## Ti4NiAl7 (Immm, orthorhombic)
EAM (force field) results
shear modulus (Hill average): 29.28 GPa
Young's modulus (Hill average): 76.83 GPa
Poisson's ratio (Hill average): 0.312
longitudinal speed of sound in a polycrystal: 5.402 km/s
transverse speed of sound in a polycrystal: 2.825 km/s
elastic Debye temperature: 369.2 K

## ZrSiO4 (I41/amd, tetragonal)
r2SCAN results
shear modulus (Hill average): 107.3 GPa
Young's modulus (Hill average): 278.2 GPa
elastic constant C11: 421.6 GPa
elastic constant C12: 66.39 GPa
elastic constant C13: 154.2 GPa
elastic constant C33: 480.3 GPa
experiment: shear modulus 109 GPa (zircon, single crystal, 298 K, isotropic average, nonmetamict), Young's modulus 195 GPa (zircon, ceramic, 298 K, monolithic, average of four samples, flexure load-deflection), C11 423.7 GPa (zircon, single crystal), C12 70.3 GPa (zircon, single crystal, set iii of three), C13 154 GPa (zircon), C33 490.8 GPa (single crystal, 295 K, adiabatic)

## Y3IrAu2In3 (P-62m)
SevenNet-0 (machine-learned potential) results
shear modulus (Hill average): 7.60 GPa
Young's modulus (Hill average): 22.13 GPa
elastic constant C11: 97.61 GPa
elastic constant C12: 75.06 GPa
elastic constant C13: 84.19 GPa
elastic constant C33: 84.36 GPa

## Fe2CoPdNi2 (C2/m, monoclinic)
MACE-MPA-0 (machine-learned potential) results
shear modulus (Hill average): 65.53 GPa
Young's modulus (Hill average): 173.8 GPa
Poisson's ratio (Hill average): 0.326
longitudinal speed of sound in a polycrystal: 5.326 km/s
transverse speed of sound in a polycrystal: 2.707 km/s
elastic Debye temperature: 392.3 K

## K2SrZn2Se2S2 (Cm, monoclinic)
SevenNet-0+D3(BJ) (machine-learned potential) results
shear modulus (Hill average): 12.42 GPa
Young's modulus (Hill average): 32.27 GPa
highest zone-centre vibration of the computed cell: 282.8 cm⁻¹
energy of mixing from K2SrZn2S4 and K2SrZn2Se4 in the C2/m structure: 3.618 meV/atom
Poisson's ratio (Hill average): 0.299
longitudinal speed of sound in a polycrystal: 3.427 km/s

## GeSi8C (Cm)
PBEsol results
shear modulus (Hill average): 67.04 GPa
Young's modulus (Hill average): 164.7 GPa
Poisson's ratio (Hill average): 0.228
Vickers hardness (empirical estimate): 10.12 GPa

## Mg2ZrO4 (C2/m, monoclinic)
rigid-ion Morse (force field) results
shear modulus (Hill average): 41.29 GPa
Young's modulus (Hill average): 96.89 GPa
Poisson's ratio (Hill average): 0.173
longitudinal speed of sound in a polycrystal: 5.228 km/s
transverse speed of sound in a polycrystal: 3.286 km/s
elastic Debye temperature: 462.3 K

## Sc2HfIr2 (P-3m1)
PET-OMAD-S (machine-learned potential) results
shear modulus (Hill average): 52.82 GPa
Young's modulus (Hill average): 140.8 GPa
elastic constant C11: 218.2 GPa
elastic constant C12: 109.8 GPa
elastic constant C13: 109.1 GPa
elastic constant C33: 180.2 GPa

## TiCoIr (Imma, orthorhombic)
MACE-MPA-0 (machine-learned potential) results
shear modulus (Hill average): 81.10 GPa
Young's modulus (Hill average): 217.6 GPa
highest zone-centre vibration of the computed cell: 361.1 cm⁻¹
Poisson's ratio (Hill average): 0.342
longitudinal speed of sound in a polycrystal: 5.349 km/s
transverse speed of sound in a polycrystal: 2.623 km/s

## L12 HfIr3
r2SCAN results
shear modulus (Hill average): 169.7 GPa
Young's modulus (Hill average): 428.4 GPa
Poisson's ratio (Hill average): 0.262
longitudinal speed of sound in a polycrystal: 5.070 km/s
transverse speed of sound in a polycrystal: 2.880 km/s
elastic Debye temperature: 383.8 K

## Ti6CN2O3 (C2/m, monoclinic)
MACE-MPA-0 (machine-learned potential) results
shear modulus (Hill average): 104.3 GPa
Young's modulus (Hill average): 268.8 GPa
Poisson's ratio (Hill average): 0.288
longitudinal speed of sound in a polycrystal: 8.172 km/s
transverse speed of sound in a polycrystal: 4.457 km/s
elastic Debye temperature: 689.5 K

## Zr2Zn3Al2Sn (F222, orthorhombic)
SevenNet-l3i5 (machine-learned potential) results
shear modulus (Hill average): 32.61 GPa
Young's modulus (Hill average): 87.64 GPa
highest zone-centre vibration of the computed cell: 288.6 cm⁻¹
energy of mixing from Zr2Zn3Al3 and Zr2Zn3Sn3 in the Pmmm structure: -9.358 meV/atom
Poisson's ratio (Hill average): 0.344
longitudinal speed of sound in a polycrystal: 4.607 km/s